Computed values

| compound | space group | case | theory | remark | result | experiment |
|---|---|---|---|---|---|---|
| monoclinic Li2CrOCl5 | No. 8 | - | HSE06 | - | density 2.095 g/cm³; mean distance to the nearest neighbour 2.104 Å; lattice constant a 6.658 Å; lattice constant b 10.98 Å; lattice constant c 6.277 Å; β of the conventional cell 116.5 ° | - |
| trigonal Ba3HfZrSnO9 | No. 156 | - | r2SCAN | - | density 7.211 g/cm³; mean distance to the nearest neighbour 2.251 Å; lattice constant a 5.897 Å; lattice constant c 7.222 Å; mean distance from the Zr site to its 6 nearest neighbours 2.098 Å | - |
| TiMo2Ni9 | Fmmm | - | r2SCAN | - | density 9.230 g/cm³; mean distance to the nearest neighbour 2.502 Å; lattice constant a 5.012 Å; lattice constant b 7.313 Å; lattice constant c 15.08 Å; mean distance from the Ni site to its 12 nearest neighbours 2.535 Å | - |
| orthorhombic WRh | No. 51 | - | r2SCAN | - | density 16.29 g/cm³; mean distance to the nearest neighbour 2.706 Å; lattice constant a 4.423 Å; lattice constant b 2.743 Å; lattice constant c 4.820 Å; mean distance from the W site to its 12 nearest neighbours 2.744 Å | - |
| InAl3N2As2 | P3m1 | - | r2SCAN | - | density 4.456 g/cm³; mean distance to the nearest neighbour 2.074 Å; lattice constant a 3.660 Å; lattice constant c 12.00 Å; mean distance from the In site to its 3 nearest neighbours 2.219 Å | - |
| trigonal NiTeSe | No. 156 | - | r2SCAN | - | density 7.095 g/cm³; mean distance to the nearest neighbour 2.472 Å; lattice constant a 3.715 Å; lattice constant c 5.193 Å; mean distance from the Ni site to its 6 nearest neighbours 2.489 Å | NiTeSe (kitkaite, hexagonal, P-3m1): density 7.19 g/cm³ |
| monoclinic Cu2ZrS3 | No. 12 | - | HSE06 | - | density 4.530 g/cm³; mean distance to the nearest neighbour 2.303 Å; lattice constant a 18.43 Å; lattice constant b 3.765 Å; lattice constant c 6.676 Å; β of the conventional cell 95.46 ° | - |
| orthorhombic NH4I | No. 44 | - | r2SCAN | - | density 2.486 g/cm³; mean distance to the nearest neighbour 1.283 Å; lattice constant a 5.280 Å; lattice constant b 7.261 Å; mean distance from the I site to its 4 nearest neighbours 2.694 Å | NH4I (NaCl structure, Fm-3m): density 2.514 g/cm³ |
| tetragonal Nb2Ge3 | No. 139 | - | r2SCAN | - | density 8.153 g/cm³; mean distance to the nearest neighbour 2.772 Å; lattice constant a 3.381 Å; lattice constant c 14.38 Å; mean distance from the Nb site to its 14 nearest neighbours 2.971 Å | - |
| LaFe2Si2 | I4/mmm | - | r2SCAN | doubtful | density 6.265 g/cm³; mean distance to the nearest neighbour 2.446 Å; lattice constant a 4.040 Å; lattice constant c 9.964 Å; mean distance from the Fe site to its 4 nearest neighbours 2.256 Å | a = 4.059, c = 10.163 Å (powder X-ray diffraction) |
| trigonal Hf2WSSe5 | No. 156 | - | r²SCAN+rVV10 | - | density 7.731 g/cm³; mean distance to the nearest neighbour 2.597 Å; lattice constant a 3.612 Å; lattice constant c 18.40 Å; mean distance from the W site to its 6 nearest neighbours 2.583 Å | - |
| zincblende AlN | - | -1% biaxial strain parallel to (001) | r2SCAN | - | density 3.301 g/cm³; mean distance to the nearest neighbour 1.885 Å; shortest distance from Al to its first shell of neighbours 1.885 Å; longest distance from Al to its first shell of neighbours 1.885 Å; strain normal to the (001) plane 1.030 % | unstrained AlN (wurtzite, P63mc): density 3.2 g/cm³ (technical-grade ceramic, approximate guide value) |
| Ba2Sb2S5 | P21/c | - | r2SCAN | - | density 4.326 g/cm³; mean distance to the nearest neighbour 2.617 Å; lattice constant a 8.560 Å; lattice constant b 9.060 Å; lattice constant c 6.822 Å; β of the conventional cell 100.1 ° | - |
| orthorhombic In4AuSb4As | No. 44 | - | r2SCAN | - | density 6.221 g/cm³; mean distance to the nearest neighbour 2.708 Å; lattice constant a 4.557 Å; lattice constant b 22.29 Å; lattice constant c 6.403 Å; mean distance from Sb to its 4 nearest neighbours 2.822 Å | - |
| rhombohedral CsNaLiSb | No. 160 | - | HSE06 | - | density 3.074 g/cm³; mean distance to the nearest neighbour 3.149 Å; lattice constant a 5.090 Å; lattice constant c 20.55 Å; mean distance from the Sb site to its 6 nearest neighbours 3.011 Å | - |
| monoclinic LaPd2PtAuAg | No. 8 | - | r2SCAN | - | density 12.45 g/cm³; mean distance to the nearest neighbour 2.855 Å; mean distance from Pt to its 6 nearest neighbours 2.721 Å; mean distance from Au to its 6 nearest neighbours 2.714 Å | - |